DFT results

[optB86b-vdW] NiAs-type AsTi: volume per atom = 17.5 A^3/atom
[MACE-MPA-0+D3(BJ) (machine-learned potential)] In₂O₃ (R3̄c), at 15 GPa: volume per atom = 12.0 A^3/atom [experiment: In2O3 (R-3c) at ambient pressure: volume 12.61 Å³/atom (diffraction)]
[PBE] AlAsGa₄PSb₃ (Cm), -3% uniaxial strain along [001]: volume per atom = 26.2 A^3/atom
[PBE] MnP-type PdSi: volume per atom = 15.0 A^3/atom [experiment: volume 14.51 Å³/atom (diffraction)]
[r2SCAN] I₆PbSrTl₂ (C2/m): volume per atom = 43.1 A^3/atom
[LDA] CdI2-type PtSe₂, +2% biaxial strain in the (0001) plane: volume per atom = 19.5 A^3/atom [experiment: unstrained PtSe2 (P-3m1): volume 20.18 Å³/atom (diffraction)]
[PET-OMat-S+D3(BJ) (machine-learned potential)] Hf₃O₈Zr (Amm2), +1.5% biaxial strain in the (001) plane: volume per atom = 11.4 A^3/atom
[PBE+U] CdNi7O8 (Amm2): volume per atom = 11.8 A^3/atom